First-principles data

Formula & Space group & System & Theory & Remark & Result & expt. \\
\hline
orthorhombic Hg$_{6}$Mg$_{2}$Sr & Immm & - & AM05 & - & DOS within ~0.2 eV of E$_{F}$ 0.379 states/eV per atom & - \\
hexagonal AuAgNa$_{2}$S$_{2}$ & P$\bar{6}$m2 & - & PBEsol & - & average volume per atom 20.3 Å3/atom & - \\
monoclinic SnGe$_{5}$Se$_{12}$ & C2 & +1% uniaxial strain along [100] & HSE06 & - & calculated bandgap energy 2.54 eV & - \\
orthorhombic Fe$_{2}$MnSi$_{3}$ & Cmmm & - & HSE06 & doubtful & average volume per atom 13.9 Å3/atom & - \\
cubic ScLu$_{3}$Sb$_{4}$ & Pm$\bar{3}$m & +3% uniaxial strain along [111] & PET-OMAD-S+D3(BJ) (machine-learned potential) & - & average volume per atom 25.5 Å3/atom & - \\
monoclinic C$_{5}$H$_{4}$N$_{2}$Se$_{2}$ & P2$_{1}$/m & - & r2SCAN+rVV10 & - & average volume per atom 11.7 Å3/atom & - \\
orthorhombic Se & C222$_{1}$ & -0.5% uniaxial strain along [100] & PET-OMat-S+D3(BJ) (machine-learned potential) & doubtful: it relaxed to a cell whose proportions differ from the given one's by over 8% & average volume per atom 27.3 Å3/atom & unstrained Se (P21/c): volume 29.25 Å³/atom (150 K, diffraction) \\
rhombohedral Ca$_{4}$N$_{2}$HCl & R$\bar{3}$m & on the lattice of Sr4N2HCl & GW (G₀W₀@r2SCAN) & - & calculated E$_{g}$ (direct) 3.295 eV & - \\
triclinic Fe$_{3}$TiHfSb$_{2}$ & P1 & - & HSE06 & - & calculated bandgap energy 1.78 eV & - \\
cubic Cr$_{5}$CuSe$_{8}$ & F$\bar{4}$3m & -1.2% biaxial strain in the (001) plane & HSE06 & - & net magnetization 1.07 μB/atom & - \\
La3Cu2Sn4 & C2/m & - & r2SCAN & - & DOS within ~0.2 eV of E$_{F}$ 0.427 states/eV per atom & - \\
orthorhombic Al$_{2}$InCo & Cmcm & - & r2SCAN & - & bulk modulus K 106 GPa & - \\
tetragonal Ga$_{2}$Se$_{2}$Te & I4$_{1}$md & +0.75% biaxial strain in the (001) plane & r2SCAN & - & electron band mass 0.42 m_e & - \\
LiCN & Pnma & +1.2% shear strain between [001] and [010] & r2SCAN0 & - & calculated bandgap energy 8.45 eV & - \\
K2NiF4-type SnSr$_{2}$O$_{4}$ & I4/mmm & -3% uniaxial strain along [110] & rigid-ion Morse (force field) & - & average volume per atom 14.8 Å3/atom & - \\
tetragonal PdCoFe$_{2}$ & I4/mmm & - & vdW-DF2 & - & average volume per atom 13.6 Å3/atom & - \\
ScAlO3 & R-3c & - & WC & - & electron band mass 2.01 m_e & - \\
tetragonal In$_{8}$CuAgNi$_{2}$ & P422 & - & PBEsol & without LO-TO splitting & highest phonon wavenumber at q = 0 (without LO–TO splitting) 200 cm-1 & - \\
CaB2F8 & P-3m1 & -0.8% biaxial strain in the (0001) plane & rev-vdW-DF2 & - & average volume per atom 12.4 Å3/atom & unstrained CaB2F8 (Pbca): volume 12.56 Å³/atom (diffraction) \\
tetragonal Ag$_{5}$Hf & P4/mmm & - & LDA & - & optical reflectivity at a wavelength of 589 nm 76.17 %; refractive index at a wavelength of 589 nm 1.310; refractive index at a wavelength of 193 nm 1.052; k (193 nm) 1.575 & - \\
rhombohedral Cd$_{3}$Sn$_{2}$S$_{2}$Se$_{3}$ & R3m & - & PET-OMat-S (machine-learned potential) & - & average volume per atom 24.2 Å3/atom & - \\
triclinic AgScLu$_{2}$O$_{6}$ & P$\bar{1}$ & - & r2SCAN & - & average volume per atom 12.4 Å3/atom & - \\
monoclinic KSbI$_{4}$ & C2/m & +0.75% biaxial strain in the (100) plane & HSE06+D3 & - & d$_{max}$ from I to its first coordination shell 3.064 Å; strain perpendicular to the (100) plane -0.632 % & - \\
orthorhombic Zn$_{2}$AuCa$_{2}$ & Immm & - & PBEsol & - & enthalpy of formation -0.45 eV atom⁻¹ & - \\
tetragonal PbSiGe$_{6}$ & I$\bar{4}$ & -1.5% biaxial strain in the (110) plane & PBEsol & - & average volume per atom 23.8 Å3/atom & - \\
Nb2MoO8 & Cmm2 & on the lattice of V2MoO8 & v2-sregTM & - & hole effective mass (harmonic mean over directions) 2.197 m_e; median energy of optical transitions 6.231 eV & - \\
Zn3S2Se & P63mc & at 4 GPa & GW (G₀W₀@r2SCAN) & - & calculated E$_{g}$ (direct) 3.261 eV & - \\
FePdNi & Imm2 & - & PET-OMat-S (machine-learned potential) & - & Debye temperature Θ$_{D}$ from the average sound velocity 435.6 K & - \\
monoclinic Ga$_{2}$Tl$_{2}$S$_{3}$Te & Pm & - & PBEsol & without LO-TO splitting & highest phonon wavenumber at q = 0 (without LO–TO splitting) 324 cm-1 & - \\
trigonal Ti2SiCrC4 & No. 156 & - & PBEsol & - & v$_{t}$ (polycrystal) 3.841 km/s; Debye temperature Θ$_{D}$ from the average sound velocity 568.2 K & - \\
triclinic Bi$_{5}$Sb$_{3}$O$_{14}$ & P$\bar{1}$ & - & SevenNet-l3i5+D3(BJ) (machine-learned potential) & - & average volume per atom 15.3 Å3/atom & - \\
monoclinic InSc$_{2}$Y$_{2}$N$_{5}$ & C2/m & - & PBEsol & - & calculated bandgap energy 0.87 eV & - \\